DFT-r2SCAN run on La4Ni4As2SbP (Imm2) finished: volumetric mass density = 7.196 g/cm3, mean nearest-neighbour (NN) spacing = 2.602 Å, a = 4.160 Å, lattice constant b = 16.68 Å, c lattice constant = 7.271 Å, average distance between P and its 3 nearest neighbours = 2.289 Å
DFT-r2SCAN run on GaAl2BSb4 (R3m, no. 160) finished: volumetric mass density = 4.867 g/cm3, mean nearest-neighbour (NN) spacing = 2.523 Å, a = 4.201 Å, c lattice constant = 41.62 Å, average distance from the Sb site to its first coordination shell = 2.577 Å
DFT-r2SCAN run on Ta4ZrNbC2N4 (Cm) finished: volumetric mass density = 11.41 g/cm3, mean nearest-neighbour (NN) spacing = 2.098 Å, a = 10.45 Å, lattice constant b = 5.920 Å, c lattice constant = 5.341 Å, cell angle beta (conventional cell) = 119.5 degrees
DFT-r2SCAN run on ZrSnTe4 (I-4, no. 82) finished: volumetric mass density = 4.949 g/cm3, mean nearest-neighbour (NN) spacing = 2.768 Å, a = 6.407 Å, c lattice constant = 11.77 Å, average of the 4 shortest interatomic distances from the Zr site = 2.765 Å
DFT-r2SCAN run on RhCu3Ag (Cm, no. 8) finished: volumetric mass density = 10.13 g/cm3, mean nearest-neighbour (NN) spacing = 2.555 Å, a = 8.176 Å, lattice constant b = 3.818 Å, c lattice constant = 5.787 Å, cell angle beta (conventional cell) = 133.2 degrees
DFT-PBEsol run on AgNO3 (silver nitrate) (R-3c, no. 167) finished: volumetric mass density = 6.176 g/cm3, mean nearest-neighbour (NN) spacing = 1.892 Å, a = 5.080 Å, c lattice constant = 12.26 Å, average of the 6 shortest interatomic distances from the N site = 1.844 Å; vs experimental value: AgNO3 (orthorhombic, Pbca): density = 4.35 g/cm³
DFT-r2SCAN run on gamma-magnesium orthogermanate finished: volumetric mass density = 4.395 g/cm3, mean nearest-neighbour (NN) spacing = 1.864 Å, a = 8.242 Å, average distance between Ge and its 4 nearest neighbours = 1.786 Å; vs experimental value: density = 4.389 g/cm³ (spinel, single crystal, 298 K), a = 8.246 Å (diffraction)
rVV10 run on SnSeTe (P3m1, no. 156) finished: volumetric mass density = 6.151 g/cm3, mean nearest-neighbour (NN) spacing = 2.970 Å, a = 4.265 Å, c lattice constant = 5.574 Å, average of the 6 shortest interatomic distances from the Sn site = 2.989 Å
DFT-r2SCAN run on MgCd4Hg3Te8 (P3m1, no. 156) finished: volumetric mass density = 6.181 g/cm3, mean nearest-neighbour (NN) spacing = 2.834 Å, a = 4.632 Å, c lattice constant = 30.32 Å, average of the 4 shortest interatomic distances from the Te site = 2.838 Å
DFT-r2SCAN run on Ba2Ir (P63mc) finished: volumetric mass density = 5.862 g/cm3, mean nearest-neighbour (NN) spacing = 3.050 Å, a = 4.545 Å, c lattice constant = 14.78 Å, average of the 6 shortest interatomic distances from the Ir site = 3.051 Å
DFT-r2SCAN run on Ta2GeSi3 (P4mm, no. 99) finished: volumetric mass density = 9.636 g/cm3, mean nearest-neighbour (NN) spacing = 2.691 Å, a = 3.296 Å, c lattice constant = 8.230 Å, average of the 12 shortest interatomic distances from the Ta site = 2.810 Å
DFT-r2SCAN run on TaSi2CGe2 (Imm2, no. 44) finished: volumetric mass density = 6.161 g/cm3, mean nearest-neighbour (NN) spacing = 2.162 Å, a = 3.172 Å, lattice constant b = 3.855 Å, c lattice constant = 17.38 Å, average of the 2 shortest interatomic distances from the Ta site = 2.096 Å
DFT-PBEsol run on La2RhGa (Amm2) finished: volumetric mass density = 7.664 g/cm3, mean nearest-neighbour (NN) spacing = 2.764 Å, a = 3.946 Å, lattice constant b = 4.524 Å, average of the 2 shortest interatomic distances from the Rh site = 2.606 Å
DFT-r2SCAN run on K2PtTe2 (Immm, no. 71) finished: volumetric mass density = 5.366 g/cm3, mean nearest-neighbour (NN) spacing = 2.997 Å, a = 3.986 Å, lattice constant b = 7.949 Å, c lattice constant = 10.32 Å, average of the 2 shortest interatomic distances from the Te site = 2.656 Å
DFT-r2SCAN run on YZn3Al2 (P6/mmm, no. 191) finished: volumetric mass density = 5.422 g/cm3, mean nearest-neighbour (NN) spacing = 2.683 Å, a = 5.350 Å, c lattice constant = 4.188 Å, average of the 8 shortest interatomic distances from the Zn site = 2.639 Å
DFT-HSE06 run on Zn2SO (Pm) finished: volumetric mass density = 4.788 g/cm3, mean nearest-neighbour (NN) spacing = 2.083 Å, a = 6.070 Å, lattice constant b = 3.554 Å, c lattice constant = 8.863 Å, cell angle beta (conventional cell) = 103.3 degrees
DFT-r2SCAN run on Cs2KRhH6 (Fm-3m) finished: volumetric mass density = 3.968 g/cm3, mean nearest-neighbour (NN) spacing = 2.084 Å, a = 8.849 Å, average of the 6 shortest interatomic distances from the Rh site = 1.679 Å
DFT-r2SCAN run on IrCo2Al3 (Cmmm, no. 65) finished: volumetric mass density = 8.959 g/cm3, mean nearest-neighbour (NN) spacing = 2.458 Å, a = 4.084 Å, lattice constant b = 12.20 Å, c lattice constant = 2.909 Å, average of the 8 shortest interatomic distances from the Co site = 2.489 Å
DFT-r2SCAN run on BaSiCl5F (I4mm, no. 107) finished: volumetric mass density = 2.311 g/cm3, mean nearest-neighbour (NN) spacing = 2.127 Å, a = 7.378 Å, c lattice constant = 9.549 Å, average Cl nearest-neighbor distance = 2.218 Å
DFT-r2SCAN run on Zn2TeS (Pmc21) finished: volumetric mass density = 5.065 g/cm3, mean nearest-neighbour (NN) spacing = 2.424 Å, average distance between S and its 4 nearest neighbours = 2.370 Å, average distance between Te and its 4 nearest neighbours = 2.624 Å
DFT-HSE06 run on Ag2CuAsS4 (I-42m, no. 121) finished: volumetric mass density = 4.685 g/cm3, mean nearest-neighbour (NN) spacing = 2.308 Å, a = 5.379 Å, c lattice constant = 11.82 Å, average of the 4 shortest interatomic distances from the Ag site = 2.549 Å
DFT-HSE06 run on AgInGa4TeS3Se4 (Cm, no. 8) finished: volumetric mass density = 4.806 g/cm3, mean nearest-neighbour (NN) spacing = 2.427 Å, a = 7.681 Å, lattice constant b = 7.794 Å, c lattice constant = 12.02 Å, cell angle beta (conventional cell) = 91.23 degrees
DFT-r2SCAN run on TiCu4Al (F-43m) finished: volumetric mass density = 7.028 g/cm3, mean nearest-neighbour (NN) spacing = 2.532 Å, a = 6.775 Å, average of the 16 shortest interatomic distances from the Ti site = 2.840 Å
DFT-HSE06 run on MgSnO3 (Pnma) finished: volumetric mass density = 5.811 g/cm3, mean nearest-neighbour (NN) spacing = 2.034 Å, a = 5.384 Å, lattice constant b = 7.718 Å, c lattice constant = 5.254 Å, average of the 6 shortest interatomic distances from the Sn site = 2.059 Å
DFT-r2SCAN run on beta-Ti3Au (Pm-3n, no. 223) finished: volumetric mass density = 8.584 g/cm3, mean nearest-neighbour (NN) spacing = 2.619 Å, a = 5.089 Å, average of the 12 shortest interatomic distances from the Au site = 2.845 Å; vs experimental value: a = 5.089 Å (A15)
DFT-PBEsol run on Hg3SSeTe (P3m1) finished: volumetric mass density = 7.902 g/cm3, mean nearest-neighbour (NN) spacing = 2.626 Å, a = 4.359 Å, c lattice constant = 10.73 Å, average of the 4 shortest interatomic distances from the Hg site = 2.678 Å
DFT-r2SCAN run on Mg5S4Se (I4/mmm, no. 139) finished: volumetric mass density = 2.999 g/cm3, mean nearest-neighbour (NN) spacing = 2.586 Å, a = 3.722 Å, c lattice constant = 26.28 Å, average of the 6 shortest interatomic distances from the Mg site = 2.631 Å
DFT-HSE06 run on YGeNO2 (Imma, no. 74) finished: volumetric mass density = 6.473 g/cm3, mean nearest-neighbour (NN) spacing = 1.991 Å, a = 5.293 Å, lattice constant b = 7.394 Å, c lattice constant = 5.442 Å, average of the 11 shortest interatomic distances from the Y site = 2.632 Å
DFT-r2SCAN run on MgPb2ZnTe4 (R3m, no. 160) finished: volumetric mass density = 5.548 g/cm3, mean nearest-neighbour (NN) spacing = 2.850 Å, a = 4.492 Å, c lattice constant = 52.13 Å, average of the 4 shortest interatomic distances from the Pb site = 3.155 Å
DFT-r2SCAN run on Ga2Al4P3Bi3 (P-4m2) finished: volumetric mass density = 5.212 g/cm3, mean nearest-neighbour (NN) spacing = 2.502 Å, a = 4.161 Å, c lattice constant = 17.80 Å, average of the 4 shortest interatomic distances from the Bi site = 2.676 Å
r2SCAN+rVV10 run on WOCl3 (tungsten oxytrichloride) (Cmcm, no. 63) finished: volumetric mass density = 4.602 g/cm3, mean nearest-neighbour (NN) spacing = 2.153 Å, lattice constant b = 6.072 Å, c lattice constant = 6.046 Å, average Cl nearest-neighbor distance = 2.349 Å
DFT-r2SCAN run on WVSi2 (P4mm) finished: volumetric mass density = 9.044 g/cm3, mean nearest-neighbour (NN) spacing = 2.564 Å, a = 3.160 Å, c lattice constant = 5.349 Å, average of the 14 shortest interatomic distances from the V site = 2.781 Å